First-principles data

Mo3NbTaAl (space group No. 35)
functional: DFT-PBEsol
volume per atom: 16.0 Å³ per atom

cubic perovskite BaRuO3 (space group Pm-3m)
functional: AM05
remark: doubtful
volume per atom: 12.7 Å³ per atom
measured: BaRuO3 (R-3m): volume = 13.78 Å³/atom (diffraction)

rutile vanadium dioxide
functional: DFT-PBE
volume per atom: 10.1 Å³ per atom
measured: volume = 9.77 Å³/atom (diffraction)

GaInPAs (space group No. 160)
functional: DFT-PBE
volume per atom: 25.6 Å³ per atom

calcium sulfate (space group No. 216), at 2 gigapascals
functional: SCAN
volume per atom: 24.4 Å³ per atom
measured: CaSO4 (Cmcm) at ambient pressure: volume = 12.73 Å³/atom (diffraction)

CoVSi (space group No. 216), ε_biax = -1% in the (001) plane
functional: SevenNet-l3i5 (machine-learned potential)
volume per atom: 13.4 Å³ per atom
measured: unstrained CoVSi (Pnma): volume = 12.23 Å³/atom (293 K, diffraction)

ordered Hf0.5Zr0.5O2 (space group No. 115), ε_biax = +2% in the (001) plane
functional: DFT-PBE
volume per atom: 11.8 Å³ per atom

cubic potassium antimonide
functional: SCAN
volume per atom: 37.5 Å³ per atom
measured: volume = 38.29 Å³/atom (diffraction)

Al2LuLaO6 (space group No. 121), ε_biax = +1% in the (001) plane
functional: DFT-PBEsol
volume per atom: 10.5 Å³ per atom

tungsten mononitride (space group No. 194)
functional: DFT-PBEsol
volume per atom: 10.0 Å³ per atom
measured: WN (P-6m2): volume = 10.23 Å³/atom (diffraction)

In2AuSb2 (space group No. 164), at 2 gigapascals
functional: PET-MAD-S 1.6 (machine-learned potential)
volume per atom: 24.4 Å³ per atom

Nb2HfN3 (space group No. 123), at 4.5 gigapascals
functional: PET-OMAD-S (machine-learned potential)
volume per atom: 10.7 Å³ per atom

AlY2Sc2N5 (space group No. 160)
functional: PET-OMat-S+D3(BJ) (machine-learned potential)
volume per atom: 11.9 Å³ per atom

Cd3Mg2SeTe4 (space group No. 8), uniaxial [010] strain of +1.5%
functional: PET-OMat-S (machine-learned potential)
volume per atom: 34.2 Å³ per atom

hexagonal FeInO3
functional: PW91
volume per atom: 12.3 Å³ per atom
measured: volume = 11.67 Å³/atom (296 K, diffraction)

mercurous sulfate (space group No. 13), ε_biax = -1% in the (001) plane
functional: r2SCAN+D3(BJ)
volume per atom: 16.5 Å³ per atom
measured: unstrained Hg2SO4 (P2/c): volume = 16.61 Å³/atom (diffraction)

PZT 50/50 (space group No. 87), ε_biax = +1.2% in the (001) plane
functional: MACE-MPA-0 (machine-learned potential)
volume per atom: 13.7 Å³ per atom

C4Si (space group R-3m)
functional: DFT-PBEsol
volume per atom: 7.5 Å³ per atom

B3AlN2As2 (space group No. 156)
functional: GFN1-xTB (tight binding)
volume per atom: 11.1 Å³ per atom

rock-salt titanium nitride, ε_biax = -3% in the (001) plane
functional: GFN1-xTB (tight binding)
volume per atom: 8.9 Å³ per atom
measured: unstrained TiN (Fm-3m): volume = 9.51 Å³/atom (diffraction)

ordered Ga0.5Al0.5N (space group No. 156)
functional: PET-OMAD-S (machine-learned potential)
volume per atom: 10.9 Å³ per atom

carbon (space group No. 166), ε_biax = -1.6% in the (0001) plane
functional: rev-vdW-DF2
volume per atom: 8.7 Å³ per atom
measured: unstrained C (Fd-3m): volume = 5.67 Å³/atom (diffraction)

Al4NiAg3 (space group No. 146)
functional: DFT-PBE
volume per atom: 15.7 Å³ per atom

AuPb2SbS4 (space group No. 47), at 1.5 gigapascals
functional: DFT-PBEsol
volume per atom: 22.4 Å³ per atom

gamma''-NbNi3 (space group No. 139)
functional: SevenNet-l3i5 (machine-learned potential)
volume per atom: 12.4 Å³ per atom
measured: volume = 12.14 Å³/atom (diffraction)

MnFePdPt (space group Pmm2)
functional: PET-OMat-S (machine-learned potential)
remark: not the ground state
volume per atom: 14.4 Å³ per atom

CaZn2 (space group P6/mmm)
functional: MACE-MPA-0 (machine-learned potential)
volume per atom: 22.1 Å³ per atom

W2Pb6O10Br3Cl (space group No. 38), uniaxial [001] strain of +2%
functional: PET-OMat-S (machine-learned potential)
volume per atom: 20.4 Å³ per atom

CdHgSeTe (space group R3m), -0.5% uniaxial strain along [0001]
functional: DFT (LDA)
volume per atom: 30.7 Å³ per atom

Cu4Na2S3 (space group No. 12), ε_biax = +1.2% in the (010) plane
functional: SevenNet-0 (machine-learned potential)
volume per atom: 16.9 Å³ per atom
measured: unstrained Cu4Na2S3 (C2/m): volume = 16.50 Å³/atom (diffraction)

FeSi-type RuSi (space group P213), +0.75% uniaxial strain along [001]
functional: CHGNet 0.3.0+D3(BJ) (machine-learned potential)
volume per atom: 12.5 Å³ per atom

VCuSSe (space group No. 25), ε_biax = +0.5% in the (001) plane
functional: PET-OMat-S (machine-learned potential)
volume per atom: 20.5 Å³ per atom